Calculated properties

Calculations on CdS [No. 187] with PBE+D3(BJ) yield a density of states within about 0.4 eV of the Fermi level of 0.177 states/eV per atom and an energy relative to the zinc blende structure of 267.4 meV/atom.

Calculations on Sr2ZrTiO6 [Amm2] (started as Amm2) with GGA-PBEsol yield a volume of 13.1 Å³ per atom.

Calculations on PtTe [No. 166] (-3.6% (101̄0) biaxial strain) with optB88-vdW yield a volume of 23.4 Å³ per atom. Experiment gives unstrained PtTe (R-3m) a volume of 22.65 Å³/atom (diffraction).

Calculations on K₂TaNbO₆ [No. 160] (+2.25% (0001) biaxial strain) with GGA-PBE yield a lattice constant a of 5.844 Å, a lattice constant c of 13.90 Å, a density of 5.428 g/cm³, a mean distance to the nearest neighbour of 2.091 Å, a shortest distance from O to its first shell of neighbours of 1.912 Å and a longest distance from O to its first shell of neighbours of 2.190 Å.

Calculations on Cs₂TlLaCl₆ [No. 225] with RPBE yield a calculated band gap of 3.91 eV.

Calculations on InGaO₃ [No. 8] (-1% axial strain in the [010] direction) with GGA-PBEsol yield an electron effective mass of 0.18 electron masses.

With GGA-PBEsol, we obtain for SnS [No. 216] an energy relative to the Pnma structure of 370.5 meV/atom.

Calculations on ZrRuC [No. 189] with GGA-PBEsol (remark: doubtful: it includes the strain energy of another functional's geometry) yield a formation energy of -0.35 eV per atom.

Calculations on Sc₄Y₃N₇ [No. 8] with PET-OMat-S (machine-learned potential) yield a bulk modulus of 170 GPa.

With GFN1-xTB (tight binding), we obtain for Ga₄P₃As [No. 121] a volume of 22.8 Å³ per atom.

With rigid-ion Morse (force field), we obtain for Ruddlesden-Popper Sr₂TiO₄ (+2% strain along the [100] axis, no transverse cell relaxation) an energy relative to the unstrained cell of 3.036 meV/atom and a uniaxial stress, positive in tension of 3.391 GPa.

With LAK, we obtain for Ti₃Mo₃Al₂C₄ [No. 156] (at a pressure of 5 GPa) a density of states within about 0.4 eV of the Fermi level of 0.387 states/eV per atom.

With PBE+U, we obtain for TlFeHfF₇ [No. 63] a largest spin moment on one atom of 3.800 μB.

Calculations on Sn₂PbSi₅ [No. 6] (+3.6% (001) biaxial strain) with DFT-LDA yield a calculated band gap of 0.00 eV.

With GGA-PBE, we obtain for Gd₃AlB [No. 221] a density of 6.592 g/cm³, a mean distance to the nearest neighbour of 2.731 Å, a lattice constant a of 5.044 Å and a mean distance from the B site to its 6 nearest neighbours of 2.522 Å.

Calculations on MgZn₃Se₄ [No. 156] (+4.5% (0001) biaxial strain) with HSE yield a calculated band gap of 2.03 eV.

With PET-OMAD-S (machine-learned potential), we obtain for CdHgS₂ [No. 156] (+0.75% (0001) biaxial strain) (remark: without LO-TO splitting) a highest zone-center phonon of 286 cm⁻¹.

Calculations on Nb₂O₅ [No. 139] with PBE0@PBE yield a calculated smallest direct gap of 3.570 eV. When Nb2O5 (orthorhombic, Pbam) is measured, the band gap is 3.5 eV.

With GGA-PBE, we obtain for AlInO₃ [No. 167] an elastic constant C13 of 82.78 GPa, an elastic constant C33 of 282.7 GPa, an elastic constant C44 of 83.06 GPa, a Poisson's ratio (Hill average) of 0.326, a longitudinal speed of sound in a polycrystal of 6.692 km/s and a transverse speed of sound in a polycrystal of 3.400 km/s.

With SevenNet-0 (machine-learned potential), we obtain for TaMoC₂ [No. 123] a shear modulus (Hill average) of 66.16 GPa, a Young's modulus (Hill average) of 184.9 GPa, an elastic constant C11 of 368.4 GPa, an elastic constant C12 of 278.8 GPa, an elastic constant C13 of 229.9 GPa and an elastic constant C33 of 494.2 GPa.

With DFT-LDA, we obtain for SnCdSeTe [P4/mmm] a bulk modulus of 60 GPa.

With WC, we obtain for WRe₃Se₂Te₆ [No. 156] (remark: doubtful) a largest spin moment on one atom of 0.252 μB.

With PET-OMat-S (machine-learned potential), we obtain for Ba₃Al₂Sn₂ [No. 71] (+2.4% (001) biaxial strain) an energy relative to the unstrained cell of 7.372 meV/atom and a mean in-plane stress, positive in tension of 1.344 GPa.

With GGA-PBEsol, we obtain for CaZnBiF [No. 129] a lowest optical phonon at the zone centre (negative if imaginary) of 25.50 cm⁻¹.